Mg₂GeO₄ (magnesium orthogermanate) (Fd3̄m) was studied in TASK, where its calculated band gap equals 5.26 eV. As measured, Mg2GeO4 (spinel, Fd-3m) has an optical gap of 5.1 eV (film, spectroscopic ellipsometry).

Within AM05, SrMn₂Sb₂ (strontium manganese antimonide) (P3̄m1) (+1% biaxial strain in the (0001) plane) (remark: not the ground state) is found to have a calculated band gap of 0.00 eV.

Within HSE06, CoC2N2SeS (Cm) is found to have a calculated band gap of 2.34 eV.

As₂Se₃ (arsenic(III) selenide) (C2/m) (-1.5% uniaxial strain along [100]) was studied in rVV10, where its calculated band gap equals 0.39 eV. In the lab, unstrained As2Se3 (amorphous) shows an optical gap of 1.75 eV (approximate).

Within evGW@r2SCAN, LaAlTe2 (Pm) (-2.4% uniaxial strain along [001]) is found to have a calculated band gap of 0.87 eV.

BaSr₂Tl₄O₉ (barium strontium thallium oxide) (R32) was studied in HLE17, where its calculated band gap equals 0.77 eV.

In₃Al₂P₅ (indium aluminum phosphide) (I4̄m2) was studied in HSE06, where its calculated band gap equals 2.03 eV. Experimentally, In3Al2P5 (alloy, P63mc) has a band gap of 2.23 eV (nanostructure, 300 K, photoluminescence).

CdI2-type hafnium disulphide (at 1 GPa) was studied in HSE06+D3(BJ), where its calculated band gap equals 1.45 eV. When HfS2 (P-3m1) at ambient pressure is measured, the band gap is 2.0 eV (indirect).

Within HSE06+D3(BJ), orthorhombic silicon(IV) sulfide (-2.25% uniaxial strain along [010], other dimensions held) is found to have a calculated band gap of 3.83 eV.

the Sr-Cu compound SrCu (R3̄m) was studied in PBEsol, where its calculated band gap equals 0.00 eV.

Within HSE06, CsCd₂GaSe₄ (cesium cadmium gallium selenide) (I4̄2m) (remark: doubtful: a reported test of magnetic order or of stability may not show what is said of it) is found to have a calculated band gap of 1.08 eV.

Within DSH, ScGaAl₂N₄ (scandium gallium aluminum nitride) (Pmm2) (+4.5% biaxial strain in the (001) plane, other dimensions held) is found to have a calculated band gap of 4.15 eV.

MgZr₃N (magnesium zirconium nitride) (Pmmm) (-2.4% biaxial strain in the (100) plane) was studied in HISS, where its calculated band gap equals 0.00 eV.

A15 niobium stannide was studied in r2SCAN+D3(BJ)-ATM, where its calculated band gap equals 0.00 eV. Measurements on it find a band gap of 0 eV (A15, a metal, no gap).

AlBP2 (Pmn21) was studied in HSE06, where its calculated band gap equals 1.26 eV.

Within HSE06, V2RhSi2 (P4/mbm) is found to have a calculated band gap of 0.00 eV.

Within HISS, Ti₃W₃Si₄ (titanium tungsten silicide) (Amm2) is found to have a calculated band gap of 0.00 eV.

the Zr-Ir-Li compound ZrIr₂Li (P4/mmm) (on the lattice of ZrIr2Zn) was studied in HSE06, where its calculated band gap equals 0.00 eV.

Within HSE06, GeSi₅ (Imm2) (+3% uniaxial strain along [001], other dimensions held) is found to have a calculated band gap of 1.00 eV.

SrCa₂As₂ (strontium calcium arsenide) (P3̄m1) was studied in HSE06, where its calculated band gap equals 2.19 eV.

the La-Ag-Cd compound La₂AgCd₃ (P6̄m2) was studied in HSE06, where its calculated band gap equals 0.00 eV.

Within r2SCANh, layered lithium niobite (+1.6% biaxial strain in the (11-20) plane) is found to have a calculated band gap of 2.22 eV.

Within LDA, Y₂CoNiSe₆ (yttrium cobalt nickel selenide) (R3̄) is found to have a calculated band gap of 0.00 eV.

the Pd-In compound Pd₅In (P6̄m2) (on the lattice of Ag5In) was studied in HSE06, where its calculated band gap equals 0.00 eV.

CuSiPS (R3m) (on the lattice of CuSiAsS) was studied in PBEsol (remark: doubtful: the gap is so narrow that the bands may be crossed or inverted), where its calculated band gap equals 0.11 eV.

the Ti-Au-Ga compound TiAuGa (F4̄3m) (on the lattice of HfAuGa) was studied in HSE06, where its calculated band gap equals 0.87 eV.

RbKSe₆ (rubidium potassium selenide) (C2/m) was studied in HSE06, where its calculated band gap equals 0.00 eV.

BaPbBr₄ (barium lead bromide) (P1̄) was studied in RS-DDH+SOC, where its calculated band gap equals 4.07 eV.

Within HISS, Ti₃Mo₃C₄N₂ (P4mm) (on the lattice of Ti3Ta3C4N2) is found to have a calculated band gap of 0.00 eV.

TeSe₇O₁₈ (R3) was studied in HSE06+D3(BJ), where its calculated band gap equals 2.96 eV.

PdGe₂TeS₄Se (P1) was studied in HSE06+D3(BJ), where its calculated band gap equals 0.86 eV.

Within LDA, the Rh-Cu compound RhCu₅ (Cmmm) (+1.8% shear strain between [100] and [001]) is found to have a calculated band gap of 0.00 eV.